First-principles data

Task: estimate the revPBE+D3(BJ) result for zinc-blende ZnS (-0.8% biaxial strain parallel to (001)).
Answer: calculated smallest valence-to-conduction band gap at the same k-point 2.331 eV
When unstrained ZnS (zincblende, F-43m) is measured, the band gap is 3.68 eV (300 K).

Q: What does HSE give for CsK2Sb in Fm-3m (at 3 GPa)?
A: The calculated smallest valence-to-conduction band gap at the same k-point is 1.959 eV.
In the lab, CsK2Sb (cubic, AlCu2Mn type, Fm-3m) shows a band gap of 1.0 eV (p-type).

Q: What does revPBE+D3(BJ) give for BaAlSiH in P3m1 (-2.4% [0001] uniaxial strain, lateral dimensions fixed)?
A: The calculated smallest valence-to-conduction band gap at the same k-point is 1.225 eV.

Task: estimate the RPBE result for cubic KTaO3 (-3.6% biaxial strain parallel to (001)).
Answer: calculated smallest valence-to-conduction band gap at the same k-point 2.832 eV
Experimentally, unstrained KTaO3 (Pm-3m) has a smallest direct gap of 4.35 eV (single crystal, spectroscopic ellipsometry).

Task: estimate the GW (G0W0 from PBE) result for half-Heusler LiZnP (uniaxial strain ε = -2.25% along [111]).
Answer: calculated smallest valence-to-conduction band gap at the same k-point 2.364 eV

Task: estimate the GW (G0W0 from PBE) result for B3 ZnO (P = 6 GPa).
Answer: calculated smallest valence-to-conduction band gap at the same k-point 1.926 eV
When ZnO (zinc blende, F-43m) at ambient pressure is measured, the band gap is 3.27 eV.

Q: What does PBE+D4 give for ordered GaP0.5As0.5 in P3m1 (constrained to the Al2PAs lattice)?
A: The calculated smallest valence-to-conduction band gap at the same k-point is 0.860 eV.
Experiment gives GaP0.5As0.5 (alloy, F-43m) a smallest direct gap of 2.04 eV (polycrystal, 1e+17 carriers per cm³, 300 K, electroreflectance).

Task: estimate the LDA result for RbTlO2 in R-3m.
Answer: calculated smallest valence-to-conduction band gap at the same k-point 1.204 eV

Q: What does LDA give for Al3P2N in Imm2?
A: The calculated smallest valence-to-conduction band gap at the same k-point is 0.262 eV.

Q: What does GW (G0W0 from PBE) give for argutite (GeO2) (P = 12 GPa)?
A: The calculated smallest valence-to-conduction band gap at the same k-point is 4.425 eV.
Measurements on GeO2 (rutile, P42/mnm) at ambient pressure find a band gap of 4.68 eV.

Q: What does B3LYP give for B2NAs in P-4m2?
A: The calculated smallest valence-to-conduction band gap at the same k-point is 1.577 eV.

Task: estimate the GW (G0W0 from PBE) result for zinc-blende AlP in F-43m (uniaxial strain ε = -1% along [111]).
Answer: calculated smallest valence-to-conduction band gap at the same k-point 4.094 eV
When unstrained AlP (F-43m) is measured, the smallest direct gap is 3.6 eV (298 K).

Q: What does GGA-PBEsol give for cubic perovskite CsCdBr3?
A: The calculated smallest valence-to-conduction band gap at the same k-point is 1.106 eV.
Experiment gives CsCdBr3 (P63/mmc) an optical gap of 4.1 eV (experimental value quoted from earlier work).

Task: estimate the WC result for rock-salt PbSe in Fm-3m (-3% uniaxial strain along [001]) (remark: doubtful: the gap is so narrow that the bands may be crossed or inverted).
Answer: calculated smallest valence-to-conduction band gap at the same k-point 0.036 eV
Measurements on unstrained PbSe (rocksalt, Fm-3m) find a smallest direct gap of 0.29 eV (300 K).

Q: What does PBE0 give for TlBr in Fm-3m (constrained to the TlCl lattice)?
A: The calculated smallest valence-to-conduction band gap at the same k-point is 2.700 eV.
When unstrained TlBr (CsCl structure, Pm-3m) is measured, the smallest direct gap is 3.02 eV (4.2 K, X6+ to X6-).

Q: What does HSE06@PBE give for AlBN2 in R3m?
A: The calculated smallest valence-to-conduction band gap at the same k-point is 5.365 eV.